## hexagonal Sc$_2$LaSi$_6$ (scandium lanthanum silicide) [P6/mmm, No. 191]
PBEsol results
arithmetic mean of the Voigt and Reuss shear moduli: 29.82 GPa
polycrystalline Young's modulus (Hill): 80.64 GPa
single-crystal elastic constant C11: 138.4 GPa
single-crystal elastic constant C12: 107.2 GPa
single-crystal elastic constant C13: 61.19 GPa
single-crystal elastic constant C33: 108.4 GPa

## InB4PSb4 [I-4]
PET-MAD-S 1.6 (machine-learned potential) results
arithmetic mean of the Voigt and Reuss shear moduli: 64.47 GPa
polycrystalline Young's modulus (Hill): 156.4 GPa
single-crystal elastic constant C11: 160.2 GPa
single-crystal elastic constant C12: 50.10 GPa
single-crystal elastic constant C13: 58.03 GPa
single-crystal elastic constant C33: 164.1 GPa

## rhombohedral LaRhF$_6$ (lanthanum rhodium fluoride) [R-3, No. 148]
SevenNet-0 (machine-learned potential) results
arithmetic mean of the Voigt and Reuss shear moduli: 12.56 GPa
polycrystalline Young's modulus (Hill): 29.17 GPa
single-crystal elastic constant C11: 26.16 GPa
single-crystal elastic constant C12: -1.44 GPa
single-crystal elastic constant C13: 14.00 GPa
single-crystal elastic constant C33: 42.53 GPa

## rhombohedral ordered Mg$_{0.4}$Zn$_{0.6}$Se [R3m, No. 160]
MACE-MPA-0 (machine-learned potential) results
arithmetic mean of the Voigt and Reuss shear moduli: 21.51 GPa
polycrystalline Young's modulus (Hill): 56.68 GPa
single-crystal elastic constant C11: 83.39 GPa
single-crystal elastic constant C12: 40.71 GPa
single-crystal elastic constant C13: 30.46 GPa
single-crystal elastic constant C33: 96.75 GPa

## orthorhombic W$_4$SiC$_3$ [Fmm2, No. 42]
PET-MAD-S 1.6 (machine-learned potential) results
arithmetic mean of the Voigt and Reuss shear moduli: 168.7 GPa
polycrystalline Young's modulus (Hill): 430.8 GPa
maximum zone-centre vibrational frequency of the computational cell: 574.7 cm^-1
mixing energy relative to WC and WSi in the P-6m2 structure: 311.1 meV atom⁻¹
Poisson's ratio (Voigt–Reuss–Hill average): 0.277
polycrystalline longitudinal elastic wave velocity v$_l$: 6.210 km/s

## orthorhombic Hf$_2$Ta$_2$C$_3$N [Pmmm, No. 47]
PET-OMAD-S (machine-learned potential) results
arithmetic mean of the Voigt and Reuss shear moduli: 164.9 GPa
polycrystalline Young's modulus (Hill): 410.1 GPa
Poisson's ratio (Voigt–Reuss–Hill average): 0.243
polycrystalline longitudinal elastic wave velocity v$_l$: 5.891 km/s
polycrystalline transverse sound velocity: 3.433 km/s
θ$_D$ from elastic constants: 503.7 K

## LiYSSe [R3m]
MACE-MPA-0 (machine-learned potential) results
arithmetic mean of the Voigt and Reuss shear moduli: 21.74 GPa
polycrystalline Young's modulus (Hill): 55.62 GPa
single-crystal elastic constant C11: 95.08 GPa
single-crystal elastic constant C12: 29.69 GPa
single-crystal elastic constant C13: 19.20 GPa
single-crystal elastic constant C33: 62.51 GPa

## tetragonal AgCuIn$_2$S$_4$ (silver copper indium sulfide) [I-42m, No. 121]
PET-OMat-S (machine-learned potential) results
arithmetic mean of the Voigt and Reuss shear moduli: 19.16 GPa
polycrystalline Young's modulus (Hill): 51.88 GPa
single-crystal elastic constant C11: 74.41 GPa
single-crystal elastic constant C12: 54.29 GPa
single-crystal elastic constant C13: 50.40 GPa
single-crystal elastic constant C33: 72.94 GPa

## Zr4Fe2Pd2Bi3Sb [C2]
PET-OMat-S (machine-learned potential) results
arithmetic mean of the Voigt and Reuss shear moduli: 55.67 GPa
polycrystalline Young's modulus (Hill): 144.4 GPa
Poisson's ratio (Voigt–Reuss–Hill average): 0.297
polycrystalline longitudinal elastic wave velocity v$_l$: 4.534 km/s
polycrystalline transverse sound velocity: 2.438 km/s
θ$_D$ from elastic constants: 292.6 K

## Al4NP2As [P-4m2]
GFN1-xTB (tight binding) results
arithmetic mean of the Voigt and Reuss shear moduli: 32.26 GPa
polycrystalline Young's modulus (Hill): 84.39 GPa
single-crystal elastic constant C11: 130.2 GPa
single-crystal elastic constant C12: 39.22 GPa
single-crystal elastic constant C13: 55.36 GPa
single-crystal elastic constant C33: 100.6 GPa

## rhombohedral Hg$_3$S$_2$Te [R3m, No. 160]
PET-OMAD-S (machine-learned potential) results
arithmetic mean of the Voigt and Reuss shear moduli: 11.82 GPa
polycrystalline Young's modulus (Hill): 32.82 GPa
single-crystal elastic constant C11: 63.78 GPa
single-crystal elastic constant C12: 41.29 GPa
single-crystal elastic constant C13: 37.88 GPa
single-crystal elastic constant C33: 83.94 GPa

## FeAlH6 [R-3]
PET-OMat-S (machine-learned potential) results
arithmetic mean of the Voigt and Reuss shear moduli: 42.12 GPa
polycrystalline Young's modulus (Hill): 91.65 GPa
single-crystal elastic constant C11: 73.61 GPa
single-crystal elastic constant C12: 8.03 GPa
single-crystal elastic constant C13: 14.15 GPa
single-crystal elastic constant C33: 126.2 GPa

## V2GaC [R3m]
MACE-MPA-0 (machine-learned potential) results
arithmetic mean of the Voigt and Reuss shear moduli: 83.54 GPa
polycrystalline Young's modulus (Hill): 214.1 GPa
single-crystal elastic constant C11: 307.1 GPa
single-crystal elastic constant C12: 113.8 GPa
single-crystal elastic constant C13: 115.8 GPa
single-crystal elastic constant C33: 197.6 GPa

## cubic Ba$_2$ScAsO$_6$ [Fm-3m, No. 225]
SOGGA results
arithmetic mean of the Voigt and Reuss shear moduli: 105.9 GPa
polycrystalline Young's modulus (Hill): 261.1 GPa
single-crystal elastic constant C11: 288.1 GPa
single-crystal elastic constant C12: 100.4 GPa
single-crystal elastic constant C44: 114.8 GPa

## FeSi [Pm-3m], at 12 GPa
PET-OMAD-S (machine-learned potential) results
arithmetic mean of the Voigt and Reuss shear moduli: 151.6 GPa
polycrystalline Young's modulus (Hill): 389.1 GPa
single-crystal elastic constant C11: 465.9 GPa
single-crystal elastic constant C12: 215.8 GPa
single-crystal elastic constant C44: 172.4 GPa
Poisson's ratio (Voigt–Reuss–Hill average): 0.283
experimental value: FeSi (P213) at ambient pressure: shear modulus = 116.5 GPa (ultrasonic interferometry with synchrotron X-rays), Young's modulus = 310 GPa

## CaPbSO6 [P312]
PBEsol results
arithmetic mean of the Voigt and Reuss shear moduli: 45.89 GPa
polycrystalline Young's modulus (Hill): 120.2 GPa
single-crystal elastic constant C11: 233.8 GPa
single-crystal elastic constant C12: 134.8 GPa
single-crystal elastic constant C13: 47.04 GPa

## tetragonal ordered Ba$_{0.5}$Sr$_{0.5}$MoO$_4$ [I-4m2, No. 119]
PET-MAD-S 1.6 (machine-learned potential) results
arithmetic mean of the Voigt and Reuss shear moduli: 22.31 GPa
polycrystalline Young's modulus (Hill): 59.70 GPa
single-crystal elastic constant C11: 113.2 GPa
single-crystal elastic constant C12: 26.20 GPa
single-crystal elastic constant C13: 34.12 GPa
single-crystal elastic constant C33: 142.9 GPa

## trigonal TlGa$_2$Al$_3$As$_6$ (thallium gallium aluminum arsenide) [P3m1, No. 156]
PET-OMat-S (machine-learned potential) results
arithmetic mean of the Voigt and Reuss shear moduli: 31.45 GPa
polycrystalline Young's modulus (Hill): 80.13 GPa
single-crystal elastic constant C11: 105.7 GPa
single-crystal elastic constant C12: 39.24 GPa
single-crystal elastic constant C13: 29.28 GPa
single-crystal elastic constant C33: 124.4 GPa

## LaAuCdSb2 [P3m1]
PBEsol results
arithmetic mean of the Voigt and Reuss shear moduli: 23.32 GPa
polycrystalline Young's modulus (Hill): 61.44 GPa
single-crystal elastic constant C11: 111.1 GPa
single-crystal elastic constant C12: 39.62 GPa
single-crystal elastic constant C13: 37.29 GPa
single-crystal elastic constant C33: 68.55 GPa

## monoclinic SnPbHgO$_2$Cl$_2$ [Cm, No. 8]
MACE-MPA-0 (machine-learned potential) results
arithmetic mean of the Voigt and Reuss shear moduli: 10.31 GPa
polycrystalline Young's modulus (Hill): 26.97 GPa
maximum zone-centre vibrational frequency of the computational cell: 498.1 cm^-1
Poisson's ratio (Voigt–Reuss–Hill average): 0.308
polycrystalline longitudinal elastic wave velocity v$_l$: 2.381 km/s
polycrystalline transverse sound velocity: 1.254 km/s

## tetragonal LuScCu$_2$O$_2$Se$_2$ [P4mm, No. 99]
PBEsol results
arithmetic mean of the Voigt and Reuss shear moduli: 34.61 GPa
polycrystalline Young's modulus (Hill): 92.94 GPa
single-crystal elastic constant C11: 195.4 GPa
single-crystal elastic constant C12: 65.97 GPa
single-crystal elastic constant C13: 63.09 GPa

## tetragonal Li$_2$BaTiO$_4$ (lithium barium titanium oxide) [I-42m, No. 121]
SevenNet-l3i5 (machine-learned potential) results
arithmetic mean of the Voigt and Reuss shear moduli: 29.31 GPa
polycrystalline Young's modulus (Hill): 76.96 GPa
single-crystal elastic constant C11: 117.7 GPa
single-crystal elastic constant C12: 56.79 GPa
single-crystal elastic constant C13: 43.84 GPa
single-crystal elastic constant C33: 97.75 GPa

## MoNi2Ga [P4/mmm]
MACE-MPA-0 (machine-learned potential) results
arithmetic mean of the Voigt and Reuss shear moduli: 72.69 GPa
polycrystalline Young's modulus (Hill): 195.5 GPa
single-crystal elastic constant C11: 296.6 GPa
single-crystal elastic constant C12: 148.2 GPa
single-crystal elastic constant C13: 185.0 GPa
single-crystal elastic constant C33: 259.2 GPa

## trigonal ordered TiS$_{0.25}$Te$_{1.75}$ [P3m1, No. 156]
rVV10 results
arithmetic mean of the Voigt and Reuss shear moduli: 14.88 GPa
polycrystalline Young's modulus (Hill): 39.15 GPa
single-crystal elastic constant C11: 83.51 GPa
single-crystal elastic constant C12: 29.65 GPa
single-crystal elastic constant C13: 18.13 GPa
single-crystal elastic constant C33: 42.32 GPa

## Sr3Ca5N4Se [Cm]
PET-OMat-S (machine-learned potential) results
arithmetic mean of the Voigt and Reuss shear moduli: 17.52 GPa
polycrystalline Young's modulus (Hill): 46.32 GPa
maximum zone-centre vibrational frequency of the computational cell: 456.9 cm^-1
Poisson's ratio (Voigt–Reuss–Hill average): 0.322
polycrystalline longitudinal elastic wave velocity v$_l$: 4.634 km/s
polycrystalline transverse sound velocity: 2.376 km/s

## YZrTi2P2 [I4mm]
PET-OMat-S (machine-learned potential) results
arithmetic mean of the Voigt and Reuss shear moduli: 73.62 GPa
polycrystalline Young's modulus (Hill): 182.6 GPa
single-crystal elastic constant C11: 184.4 GPa
single-crystal elastic constant C12: 98.05 GPa
single-crystal elastic constant C13: 70.65 GPa
single-crystal elastic constant C33: 207.5 GPa

## tetragonal Cr$_5$MoSi$_2$ (chromium molybdenum silicide) [P-4m2, No. 115]
MACE-MPA-0 (machine-learned potential) results
arithmetic mean of the Voigt and Reuss shear moduli: 132.6 GPa
polycrystalline Young's modulus (Hill): 339.2 GPa
maximum zone-centre vibrational frequency of the computational cell: 340.3 cm^-1
mixing energy relative to Mo$_3$Si and Cr$_3$Si in the Pm-3n structure: 51.98 meV atom⁻¹
Poisson's ratio (Voigt–Reuss–Hill average): 0.279
polycrystalline longitudinal elastic wave velocity v$_l$: 7.783 km/s

## rhombohedral ordered In$_{0.2}$Ga$_{0.8}$As [R3m, No. 160]
PET-MAD-S 1.6+D3(BJ) (machine-learned potential) results
arithmetic mean of the Voigt and Reuss shear moduli: 36.81 GPa
polycrystalline Young's modulus (Hill): 92.36 GPa
single-crystal elastic constant C11: 116.8 GPa
single-crystal elastic constant C12: 37.27 GPa
single-crystal elastic constant C13: 31.01 GPa
single-crystal elastic constant C33: 132.6 GPa

## orthorhombic Sr$_2$ZnSbAs [Cmc2$_1$, No. 36]
PBEsol results
arithmetic mean of the Voigt and Reuss shear moduli: 26.34 GPa
polycrystalline Young's modulus (Hill): 64.13 GPa
Poisson's ratio (Voigt–Reuss–Hill average): 0.217
polycrystalline longitudinal elastic wave velocity v$_l$: 3.818 km/s
polycrystalline transverse sound velocity: 2.294 km/s
θ$_D$ from elastic constants: 245.8 K

## trigonal ordered In$_{1.5}$Ga$_{1.5}$N$_2$As [P3m1, No. 156]
PBEsol results
arithmetic mean of the Voigt and Reuss shear moduli: 31.98 GPa
polycrystalline Young's modulus (Hill): 86.89 GPa
single-crystal elastic constant C11: 148.2 GPa
single-crystal elastic constant C12: 71.16 GPa
single-crystal elastic constant C13: 76.98 GPa
single-crystal elastic constant C33: 180.4 GPa

## monoclinic LaCuSnS$_3$ (lanthanum copper tin sulfide) [P2$_1$/m, No. 11]
SevenNet-l3i5 (machine-learned potential) results
remark: doubtful: it relaxed to a cell whose proportions differ from the given one's by over 8%
arithmetic mean of the Voigt and Reuss shear moduli: 14.04 GPa
polycrystalline Young's modulus (Hill): 37.07 GPa
Poisson's ratio (Voigt–Reuss–Hill average): 0.320
polycrystalline longitudinal elastic wave velocity v$_l$: 3.350 km/s
polycrystalline transverse sound velocity: 1.725 km/s
θ$_D$ from elastic constants: 198.1 K

## SrPb3Ga4O10 [P1]
SevenNet-0 (machine-learned potential) results
arithmetic mean of the Voigt and Reuss shear moduli: 38.97 GPa
polycrystalline Young's modulus (Hill): 102.1 GPa
Poisson's ratio (Voigt–Reuss–Hill average): 0.310
polycrystalline longitudinal elastic wave velocity v$_l$: 4.336 km/s
polycrystalline transverse sound velocity: 2.276 km/s
θ$_D$ from elastic constants: 313.8 K